First-principles data

## orthorhombic cadmium zinc sulfide Cd2ZnS3 in Cmc2_1, No. 36
G₀W₀@r2SCAN results
calculated G0W0 band gap: 2.76 eV

## trigonal Bi4GeSe7 in P-3m1, No. 164
G₀W₀@r2SCAN results
calculated G0W0 band gap: 0.91 eV

## orthorhombic bismuth gallium oxide Bi3GaO6 in Cmc2_1, No. 36
G₀W₀@r2SCAN results
calculated G0W0 band gap: 3.83 eV

## monoclinic sodium aluminum telluride NaAlTe3 in P2_1/c, No. 14
G₀W₀@r2SCAN results
calculated G0W0 band gap: 1.90 eV

## tetragonal magnesium cadmium zinc selenide MgCdZn2Se4 in I-4, No. 82
G₀W₀@r2SCAN results
calculated G0W0 band gap: 2.90 eV

## TaSbO4 in Pbcn
G₀W₀@r2SCAN results
calculated G0W0 band gap: 3.95 eV
measured: TaSbO4 (Pna21): band gap = 3.7 eV (powder, diffuse reflectance)

## Ga2Ge2O7 in P21/c
G₀W₀@r2SCAN results
calculated G0W0 band gap: 5.50 eV

## orthorhombic GeTe (germanium monotelluride) in Pnma, No. 62
G₀W₀@r2SCAN results
calculated G0W0 band gap: 0.78 eV
measured: GeTe (R3m): optical gap = 0.8 eV (crystalline, approximate absorption edge, probably Burstein-shifted above the true gap)

## chalcopyrite CdSiAs2 in I-42d
G₀W₀@r2SCAN results
calculated G0W0 band gap: 1.57 eV
measured: band gap = 1.55 eV

## Al4SnO7 in C2/c
G₀W₀@r2SCAN results
calculated G0W0 band gap: 5.24 eV

## Cd5SeS4 in R3m
G₀W₀@r2SCAN results
calculated G0W0 band gap: 1.98 eV

## LiCl in P63mc, atoms: as cut
G₀W₀@r2SCAN results
calculated G0W0 band gap: 9.42 eV
measured: LiCl (rock salt, Fm-3m): band gap = 9.4 eV (mostly low-temperature values)